First-principles data

* PbCdSeTe (#160), (11-20) surface plane, 4.2 Å film: DFT (PBEsol) E<sub>vac</sub> − E<sub>CBM</sub> 3.53 eV
* 4H-SiC, N<sub>C</sub> (site 1 of 2), 1 in 16: GFN1-xTB (tight binding) theoretical largest spacing between adjacent energy levels near the Fermi level 2.244 eV, theoretical highest occupied to lowest unoccupied eigenvalue gap 0.000 eV [expt.: undoped SiC (4H, P63mc): band gap 3.26 eV (300 K)]
* BaFe<sub>2</sub>Al<sub>9</sub> (#191): DFT (PBE) (remark: doubtful) average DOS within approximately ±0.4 eV of the Fermi level 0.522 states/eV per atom
* MnBr<sub>2</sub>, Li<sub>Mn</sub> in a sheet, 14.3% Li: DFT (PBE) vacuum work function 6.10 eV
* KAgO (#139), Co<sub>Ag</sub>, 1 in 12: r2SCAN+rVV10 theoretical largest spacing between adjacent energy levels near the Fermi level 0.843 eV, theoretical highest occupied to lowest unoccupied eigenvalue gap 0.684 eV
* zinc-blende HgSe (F-43m): RPBE+D3 volume per atom 30.2 Å³/atom [expt.: volume 28.15 Å³/atom (diffraction)]
* YSn<sub>3</sub> (#221), (111) surface plane, 8.0 Å film: DFT-LDA mean NN distance 3.159 Å, film thickness t from the outermost nuclear positions 5.465 Å, minimum distance between any two atoms 3.072 Å
* In<sub>2</sub>AlBO<sub>6</sub> (#155): DFT (PBE) electron band mass 0.32 m0
* PbHgTe<sub>2</sub> (#160), ultrathin sheet, 1 layer: r2SCAN+D3(BJ) mean NN distance 2.889 Å, thickness excluding van der Waals radii 5.367 Å, a-axis lattice constant 4.550 Å
* GeP (C2/m), sheet, 2 layers: revPBE+D3(BJ) (remark: doubtful: the k-mesh, or the interpolation on it, may be too coarse) theoretical energy gap 0.65 eV [expt.: bulk GeP (C2/m): band gap 0.9 eV]
* MgCuAs (#129), (001) surface plane, 12.6 Å film: SevenNet-l3i5 (machine-learned potential) specific surface energy 0.48 J m-2
* ordered Hf<sub>0.8</sub>Zr<sub>0.2</sub>N (#71): DFT (PBE) average DOS within approximately ±0.2 eV of the Fermi level 0.299 states/eV per atom
* wurtzite GaN (#186), (10-10) surface plane, 11.2 Å film: r2SCAN+D3(BJ) ionization energy 5.91 eV [expt.: GaN (P63mc): ionisation energy 7.5 eV (p-type; sum of electron affinity and band gap)]
* Li<sub>2</sub>BiNbO<sub>6</sub> (#148), (11-20) surface plane, 7.7 Å film: MACE-MPA-0 (machine-learned potential) specific surface energy 0.72 J m-2
* GeSi2C2Sn (I-4m2), (100) surface, 3.5 Å film: DFT (PBEsol) specific surface energy 0.93 J m-2
* HfZrTi2W8 (P3m1), neutral Ti vacancy (next to 3 Ti, 12 W and 1 Zr), 36-atom cell, from the pure elements: DFT (PBE) defect formation enthalpy ΔH<sub>f</sub> 5.54 eV
* ordered TiSi<sub>0.5</sub>Ge<sub>0.5</sub> (#12), (100) surface plane, 6.5 Å film: DFT-LDA average DOS within approximately ±0.2 eV of the Fermi level 0.732 states/eV per atom
* Cd4TeSe3 (P-43m): BLYP (remark: doubtful: it includes the strain energy of another functional's geometry) enthalpy of mixing ΔH<sub>mix</sub> from the F-43m end members CdTe and CdSe 11.22 meV per atom
* hexagonal InGaO3 (P63/mmc), (10-10) surface, 5.8 Å film: PBEsol+D3(BJ) ionization energy 6.42 eV
* CaCu5 (P6/mmm): DFT-LDA (remark: doubtful: it includes the strain energy of another functional's geometry) enthalpy of formation -0.11 eV atom⁻¹
* ferroelectric orthorhombic ZrO<sub>2</sub>, (100) surface plane, 5.3 Å film: RPBE E<sub>vac</sub> − E<sub>CBM</sub> 3.29 eV [expt.: ZrO2 (phase not stated): electron affinity 2.5 eV]
* Cu3AlIn2O6 (C2/m), (010) surface, 14.2 Å film: DFT (PBEsol) theoretical direct band gap 0.371 eV
* α-KHF<sub>2</sub>: DFT (r2SCAN) a-axis lattice constant 5.607 Å, unit-cell edge length c 6.705 Å [expt.: a = 5.67, c = 6.81 Å (tetragonal)]
* NbS<sub>2</sub> (#186), ultrathin sheet, 4 layers: DFT (PBEsol) theoretical energy gap 0.00 eV [expt.: bulk NbS2 (phase not stated): band gap 0 eV (a metal, no gap)]
* matlockite-type SmOCl, V<sub>O</sub><sup>0</sup>, 24-atom cell, from the pure elements: MACE-MPA-0 (machine-learned potential) defect formation enthalpy ΔH<sub>f</sub> 6.76 eV
* Li<sub>6</sub>VBr<sub>7</sub>Cl (#107): DFT (r2SCAN) theoretical density 3.586 g/cm3, mean NN distance 2.646 Å, a-axis lattice constant 7.638 Å, unit-cell edge length c 10.91 Å, average distance from Cl to its 5 nearest neighbors 2.628 Å, average distance from Br to its 5 nearest neighbors 2.707 Å
* chalcopyrite ZnGeAs<sub>2</sub>: SevenNet-l3i5 (machine-learned potential) volume per atom 23.6 Å³/atom [expt.: volume 22.40 Å³/atom (diffraction)]
* B2 PdAl (#221), (110) surface plane, 10.9 Å film: DFT (PBE) mean NN distance 2.609 Å, film thickness t from the outermost nuclear positions 8.783 Å, minimum distance between any two atoms 2.565 Å
* rhombohedral MoS<sub>2</sub>: PBE+D3(BJ) hole conductivity effective mass (directional harmonic mean) 0.686 m0 [expt.: MoS2 (2H, P63/mmc): hole mass 0.8 m_e (in the basal plane, 20 K, ARPES)]
* C (#166), ultrathin sheet, 5 layers: DFT (PBE) vacuum work function 4.34 eV [expt.: C (graphene, P63/mmc): work function 4.6 eV (monolayer)]
* NaAs (#19), (100) surface plane, 14.8 Å film: vdW-DF-cx (remark: doubtful: it includes the strain energy of another functional's geometry) specific surface energy 0.61 J m-2
* Nb<sub>5</sub>C<sub>2</sub>N<sub>3</sub> (#187), V<sub>Nb</sub><sup>0</sup> (next to 6 C), 40-atom cell, from the pure elements: DFT (PBEsol) defect formation enthalpy ΔH<sub>f</sub> 4.90 eV